When ordered W₀.₅Mo₀.₅Te₂ (space group No. 11) (ε_biax = +2.4% in the (001) plane) is calculated with rVV10, the lattice constant a is 6.542 Å, the lattice constant b is 3.646 Å, the lattice constant c is 13.78 Å, the density is 7.988 g/cm³, the mean distance to the nearest neighbour is 2.792 Å and the shortest distance from Te to its first shell of neighbours is 2.741 Å.
We ran PET-OMat-S+D3(BJ) (machine-learned potential) on ScAlO3 (space group Cm) and found that its volume is 11 Å³ per atom. Experiment gives ScAlO3 (Pnma) a volume of 9.30 Å³/atom (283 K, diffraction).
When TiTaW₆ (space group No. 47) (+1.6% (001) biaxial strain, out-of-plane dimension fixed) is calculated with WC, the calculated band gap is 0.0 eV.
When TiNbSi₄ (space group No. 51) (-4.5% (001) biaxial strain, out-of-plane dimension fixed) is calculated with revPBE, the density of states within about 0.4 eV of the Fermi level is 0.328 states/eV per atom.
We ran DFT-PBE on HfSn3O8 (space group C2/m) and found that its lowest optical phonon at the zone centre (negative if imaginary) is 91.60 cm⁻¹.
We ran DFT-PBEsol on Hf3NbN4 (space group C2/m) (+2.4% biaxial strain in the (010) plane) and found that its volume is 12 Å³ per atom.
When MnCo2Ge (space group Fm-3m) is calculated with DFT-PBEsol, the density of states within about 0.2 eV of the Fermi level is 0.311 states/eV per atom, the mean Fermi velocity is 5.203 10⁵ m/s, the spin polarisation near the Fermi level is 96.79 %, the largest spin moment on one atom is 2.996 μB, the Drude plasma energy (mean over directions) is 4.622 eV and the resistivity times mean free path, ρλ (mean over directions) is 12.91 10⁻¹⁶ Ω m². As measured, it has an ordered moment of 3.25 μB (for Mn, XMCD).
When WS₃ (space group No. 130) is calculated with DFT-r2SCAN (remark: doubtful: it includes the strain energy of another functional's geometry), the energy relative to the P6/mmm structure is -324.8 meV/atom.